DFT results

## MnBi2Te4 (No. 166)
rev-vdW-DF2 results
maximum local spin moment: 4.163 μ_B
experiment: ordered moment = 4.04 μB (for Mn, 10 K, neutron powder diffraction)

## Lu5Fe2In4 (Pbam)
DFT-PBE results
maximum local spin moment: 1.650 μ_B

## La2MnFeO6 (No. 123), at 5 gigapascals
DFT-PBEsol results
remark: doubtful
maximum local spin moment: 2.584 μ_B

## Na4CuPdF8 (No. 2), biaxially strained by +2.4% in the (001) plane, cell otherwise fixed
DFT-r2SCAN results
maximum local spin moment: 0.761 μ_B
strain energy per atom: 4.860 meV atom⁻¹
mean in-plane stress σ∥ (positive = tensile): 2.408 GPa

## HfV3O8 (No. 71)
DFT-HSE06 results
maximum local spin moment: 0.848 μ_B

## K2MnF4 (No. 139), [110] axis strained uniaxially by -0.75%
DFT-PBEsol results
maximum local spin moment: 4.376 μ_B
strain energy per atom: 0.177 meV atom⁻¹
uniaxial tensile stress (negative in compression): -0.324 GPa
experiment: unstrained K2MnF4 (K2NiF4 type, I4/mmm): ordered moment = 4.54 μB (single crystal, for Mn, 4.2 K, neutron scattering)

## VNbO4 (No. 119), AFM, alternating (001) planes
DFT-PBEsol results
maximum local spin moment: 1.323 μ_B
relative energy vs. FM start: 10.79 meV per V atom

## Ni9Cu3O16 (No. 115)
DFT-r2SCAN results
maximum local spin moment: 1.750 μ_B